With HSE06 hybrid DFT, we obtain for monoclinic Ba<sub>3</sub>YGa<sub>2</sub>O<sub>8</sub> (C2/m, #12) a sizes of the largest moments within atomic spheres (O) of 0.43 μB. Calculations on trigonal CsCoIO<sub>6</sub> (P312, #149) with HSE06 hybrid DFT yield a sizes of the largest moments within atomic spheres (Co) of 0.90 μB. Calculations on orthorhombic KY<sub>2</sub>MnO<sub>5</sub> (Immm, #71) with HSE06 hybrid DFT yield a sizes of the largest moments within atomic spheres (Mn) of 3.19 μB. In experiments on Ba5Cr5O14 (5-layer polytype, P-3m1), the ordered moment is 0.9 μB (for Cr, 5 K, neutron powder diffraction). Calculations on monoclinic Ba<sub>5</sub>Cr<sub>5</sub>O<sub>14</sub> (C2/m, #12) with HSE06 hybrid DFT yield a sizes of the largest moments within atomic spheres (Cr) of 2.38 μB. Calculations on hexagonal Tl<sub>3</sub>Cr<sub>2</sub>Cl<sub>9</sub> (P6<sub>3</sub>/mmc, #194) with HSE06 hybrid DFT yield a sizes of the largest moments within atomic spheres (Cr) of 2.70 μB. Calculations on monoclinic Fe<sub>2</sub>SnBr<sub>8</sub> (C2/m, #12) with HSE06 hybrid DFT yield a sizes of the largest moments within atomic spheres (Fe) of 3.88 μB and a sizes of the largest moments within atomic spheres (Br) of 0.17 μB. With HSE06 hybrid DFT, we obtain for orthorhombic Li<sub>2</sub>Co(PO<sub>4</sub>)F (Pnma, #62) a sizes of the largest moments within atomic spheres (Co) of 2.63 μB. With HSE06 hybrid DFT, we obtain for triclinic Pb<sub>2</sub>Mn(HF<sub>2</sub>)F<sub>8</sub> (P-1, #2) a sizes of the largest moments within atomic spheres (Mn) of 2.52 μB, a sizes of the largest moments within atomic spheres (F) of 0.17 μB and a sizes of the largest moments within atomic spheres (Pb) of 0.10 μB. Calculations on monoclinic NaYCoWO<sub>6</sub> (P2<sub>1</sub>, #4) with HSE06 hybrid DFT yield a sizes of the largest moments within atomic spheres (Co) of 2.63 μB. Calculations on monoclinic ZrMoO<sub>4</sub> (C2/m, #12) with HSE06 hybrid DFT yield a sizes of the largest moments within atomic spheres (Mo) of 1.13 μB. With HSE06 hybrid DFT, we obtain for Mn8O13F3 (P1) a sizes of the largest moments within atomic spheres (Mn) of 3.34 μB. With HSE06 hybrid DFT, we obtain for triclinic BaCu<sub>2</sub>V<sub>2</sub>O<sub>8</sub> (P-1, #2) a sizes of the largest moments within atomic spheres (Cu) of 0.75 μB. Calculations on triclinic V<sub>4</sub>OF<sub>11</sub> (P1, #1) with HSE06 hybrid DFT yield a sizes of the largest moments within atomic spheres (V) of 1.54 μB and a sizes of the largest moments within atomic spheres (O) of 0.16 μB. Calculations on monoclinic Na<sub>3</sub>LiMn<sub>2</sub>O<sub>6</sub> (C2/m, #12) with HSE06 hybrid DFT yield a sizes of the largest moments within atomic spheres (Mn) of 2.69 μB. Calculations on cubic CuMnFe<sub>4</sub>O<sub>8</sub> (F-43m, #216) with HSE06 hybrid DFT yield a sizes of the largest moments within atomic spheres (Fe) of 4.04 μB, a sizes of the largest moments within atomic spheres (Mn) of 3.95 μB, a sizes of the largest moments within atomic spheres (Cu) of 0.75 μB and a sizes of the largest moments within atomic spheres (O) of 0.27 μB. With HSE06 hybrid DFT, we obtain for monoclinic RaCr(PO<sub>4</sub>)<sub>2</sub> (C2/m, #12) a sizes of the largest moments within atomic spheres (Cr) of 1.72 μB. With HSE06 hybrid DFT, we obtain for monoclinic Na<sub>4</sub>NiI<sub>6</sub>F (Cm, #8) a sizes of the largest moments within atomic spheres (Ni) of 1.56 μB and a sizes of the largest moments within atomic spheres (I) of 0.26 μB. With HSE06 hybrid DFT, we obtain for tetragonal Ba<sub>2</sub>CoRhO<sub>6</sub> (I4/mmm, #139) a sizes of the largest moments within atomic spheres (Co) of 2.97 μB, a sizes of the largest moments within atomic spheres (Rh) of 1.01 μB and a sizes of the largest moments within atomic spheres (O) of 0.28 μB. Calculations on tetragonal Tl<sub>2</sub>FeVF<sub>6</sub> (I4/mmm, #139) with HSE06 hybrid DFT yield a sizes of the largest moments within atomic spheres (Fe) of 3.46 μB and a sizes of the largest moments within atomic spheres (V) of 2.29 μB. Calculations on BaUCl6 (R-3) with HSE06 hybrid DFT yield a sizes of the largest moments within atomic spheres (U) of 1.88 μB. Calculations on tetragonal Sr<sub>4</sub>Fe<sub>3</sub>WO<sub>12</sub> (P4/mmm, #123) with HSE06 hybrid DFT yield a sizes of the largest moments within atomic spheres (Fe) of 4.03 μB and a sizes of the largest moments within atomic spheres (O) of 0.11 μB. With HSE06 hybrid DFT, we obtain for Cr2AmF12 (P-1) a sizes of the largest moments within atomic spheres (Am) of 4.56 μB and a sizes of the largest moments within atomic spheres (Cr) of 1.54 μB. With HSE06 hybrid DFT, we obtain for Ca4MnN4 (Pnma) a sizes of the largest moments within atomic spheres (Mn) of 0.85 μB. Calculations on tetragonal Rb<sub>3</sub>MnBr<sub>5</sub> (I4/mcm, #140) with HSE06 hybrid DFT yield a sizes of the largest moments within atomic spheres (Mn) of 4.40 μB.